First-principles data

Compound; Space group; Case; lab value; Functional; V/N [Å³ per atom]
tetragonal NbRuNiAl; P4mm, No. 99; -; -; DFT-PBEsol; 13.7
trigonal SrGaGeH; P3m1, No. 156; -; -; vdW-DF-C09; 18.9
zinc-blende gallium phosphide; -; -; volume = 20.24 Å³/atom (diffraction); DFT-PBEsol; 20.1
gamma-CuTi-type TiAg; -; under biaxial strain of -1.5% in the (001) plane; unstrained TiAg (P4/mmm): volume = 17.17 Å³/atom (diffraction); MACE-MPA-0 (machine-learned potential); 17.4
CaF2; Fm-3m; +0.5% uniaxial strain along [001]; unstrained CaF2 (Fm-3m): volume = 13.59 Å³/atom (diffraction); DFT-PBEsol; 13.4
bcc zirconium; -; -; volume = 23.72 Å³/atom (diffraction); DFT-PBE; 22.8
tetragonal Cu2Ge; P4/nmm, No. 129; -; -; PET-OMAD-S (machine-learned potential); 13.3
body-centered cubic molybdenum; -; -; volume = 15.57 Å³/atom (diffraction); EAM (force field); 15.6
hexagonal ordered Mg0.5Zn0.5O; P63mc, No. 186; -; -; DFT-PBEsol; 11.9
Ta3Ni; Pm-3m; -; -; DFT-PBE; 16.6
MgGeN2; R-3m; +1.5% biaxial strain in the (0001) plane; -; PET-MAD-S 1.6+D3(BJ) (machine-learned potential); 9.5
body-centered cubic potassium; -; -; volume = 75.62 Å³/atom (diffraction); DFT (r2SCAN); 76.5
tetragonal ordered Ga0.5Al0.5P; P-4m2, No. 115; under biaxial strain of -2% in the (001) plane; -; DFT-PBEsol; 19.8
TaWC; P3m1; -; -; DFT-PBE; 13.3
cubic In4AsN3; P-43m, No. 215; -; -; PET-OMAD-S (machine-learned potential); 18.2
tetragonal ZrNb2CN2; I4/mmm, No. 139; -; -; r2SCAN+D3(BJ)+SOC; 11.3
3R-copper indium oxide; -; under 3 GPa; CuInO2 (R-3m) at ambient pressure: volume = 13.60 Å³/atom (diffraction); DFT (LDA); 13.0
cubic AuAgLi2; Fm-3m, No. 225; -; -; vdW-DF-cx; 15.0
tetragonal Al3NSb2; I-4m2, No. 119; -; -; PW91; 22.0
trigonal Zr2NbCN2; P3m1, No. 156; -; -; PET-OMAD-S (machine-learned potential); 11.6
zircon-type LuPO4; I41/amd; at 6 GPa; LuPO4 (I41/amd) at ambient pressure: volume = 11.44 Å³/atom (298 K, diffraction); DFT-PBE; 11.5
B4AsN3; P-43m; -; -; GFN1-xTB (tight binding); 7.7
Zr3TiN4; Pm-3m; -; -; DFT (r2SCAN); 11.5
wurtzite cadmium selenide; -; under biaxial strain of -1% in the (0001) plane; unstrained CdSe (P63mc): volume = 28.05 Å³/atom (diffraction); Stillinger-Weber (force field); 27.3
trigonal Pt2Al3; P-3m1, No. 164; -; -; PW91; 16.4
AuGa2; Fm-3m; -; volume = 18.57 Å³/atom (diffraction); DFT (r2SCAN); 18.9
tetragonal LaRhGe3; I4mm, No. 107; -; -; PET-OMat-S (machine-learned potential); 20.3
wurtzite zinc selenide; P63mc, No. 186; -; volume = 22.39 Å³/atom (diffraction); Stillinger-Weber (force field); 22.8
hexagonal CsAu2; P6/mmm, No. 191; -; -; DFT (r2SCAN); 33.2
Sr2ZnP2; I4/mmm; -; -; DFT-PBEsol; 28.7
hexagonal TiMoN2; P63/mmc, No. 194; -; -; DFT (r2SCAN); 9.8
zinc-blende GaSb; F-43m; -; -; PET-OMAD-S (machine-learned potential); 28.5